C14 TaMn2: calculated and measured properties

### Lattice constant a
| source | value | notes |
|---|---|---|
| vdW-DF2 | 4.894 Å | calculated |
| r2SCAN | 4.971 Å | calculated |
| revPBE+D3 | 4.759 Å | calculated |
| PBE | 4.807 Å | calculated |
| vdW-DF-cx | 4.754 Å | calculated |
| PBE+D3 | 4.767 Å | calculated |
| optB88-vdW | 4.79 Å | calculated |
| OFR2 | 4.774 Å | calculated |
| PBEsol | 4.747 Å | calculated |
| r²SCAN+D3 | 4.935 Å | calculated |
| LDA | 4.706 Å | calculated |
| revPBE | 4.836 Å | calculated |
| vdW-DF3-opt2 | 4.769 Å | calculated |
| AM05 | 4.741 Å | calculated |
| lab | 4.852 Å | MgZn2 type (C14) |
| lab | 4.87 Å | C14 |

### Formation energy
| source | value | notes |
|---|---|---|
| MACE-MPA-0 (a learned potential that was trained on PBE), at its own relaxed structure and not DFT's | -0.234 eV/atom | calculated |
| vdW-DF2 | -0.226 eV/atom | calculated |
| PBE0 | 0.14 eV/atom | calculated |
| BEEF-vdW, with its ensemble's spread | -0.227 eV/atom | calculated |
| HSE06 | 0.163 eV/atom | calculated |
| r²SCANh | 0.064 eV/atom | calculated |
| revTPSS | -0.25 eV/atom | calculated |
| r2SCAN | -0.095 eV/atom | calculated |
| LDA | -0.217 eV/atom | calculated |
| B3LYP | 0.095 eV/atom | calculated |
| PBEsol | -0.273 eV/atom | calculated |
| MACE-MPA-0 (machine-learned potential) | -0.289 eV/atom | calculated |
| PBE | -0.222 eV/atom | calculated |
| PET-OMATPES (a learned potential that was trained on r²SCAN), at its own relaxed structure and not DFT's | -0.14 eV/atom | calculated |
| lab | -43 kJ/mol, or -0.15 eV per atom | formation enthalpy, give or take 0.026, by direct synthesis calorimetry |
| lab | -43.51 kJ/mol, or -0.1503 eV/atom | formation enthalpy, C14 Laves, MgZn2-type, high-temperature direct synthesis calorimetry |

### Volume
| source | value | notes |
|---|---|---|
| PET-OMat (a learned potential that was trained on PBE), at its own relaxed structure and not DFT's | 13.08 Å³/atom | calculated |
| r2SCAN | 14.25 Å³/atom | calculated |
| PBE+D3 | 12.88 Å³/atom | calculated |
| PET-OMATPES (a learned potential that was trained on r²SCAN), at its own relaxed structure and not DFT's | 13.52 Å³/atom | calculated |
| HSE06 | 16.02 Å³/atom | calculated |
| LDA | 12.36 Å³/atom | calculated |
| B3LYP | 15.96 Å³/atom | calculated |
| optB88-vdW | 13.09 Å³/atom | calculated |
| r²SCAN0 | 16.44 Å³/atom | calculated |
| HSE06+D3 | 15.22 Å³/atom | calculated |
| revTPSS | 12.67 Å³/atom | calculated |
| PBE | 13.16 Å³/atom | calculated |
| PBEsol | 12.67 Å³/atom | calculated |
| r²SCAN+rVV10 | 14.01 Å³/atom | calculated |
| lab | 13.26 Å³/atom | diffraction |

### Lattice constant c
| source | value | notes |
|---|---|---|
| vdW-DF3-opt2 | 7.857 Å | calculated |
| SCAN | 7.923 Å | calculated |
| r²SCAN+D4 | 7.969 Å | calculated |
| RPBE | 7.988 Å | calculated |
| r2SCAN | 7.986 Å | calculated |
| optB86b-vdW | 7.859 Å | calculated |
| r²SCAN+rVV10 | 7.955 Å | calculated |
| rev-vdW-DF2 | 7.863 Å | calculated |
| BLYP | 8.024 Å | calculated |
| PBEsol | 7.792 Å | calculated |
| LDA | 7.731 Å | calculated |
| revTPSS | 7.852 Å | calculated |
| OFR2 | 7.873 Å | calculated |
| PBE | 7.925 Å | calculated |
| lab | 7.94 Å | MgZn2 type (C14) |
| lab | 7.96 Å | C14 |
| lab | 7.943 Å | C14 |
| lab | 7.95 Å | C14 |

### Debye temperature
| source | value | notes |
|---|---|---|
| r2SCAN | 430 K | calculated |
| lab | 370 K | polycrystal, calorimetric, low-temperature |